## monoclinic Cs10Si4Te2Se [Cm]
r²SCAN+rVV10 results
atomic volume: 45 Å^3/atom

## tetragonal TiO2 [I4/mmm]
DFT (r2SCAN) results
atomic volume: 12 Å^3/atom
expt.: TiO2 (P42/mnm): volume 10.39 Å³/atom (diffraction)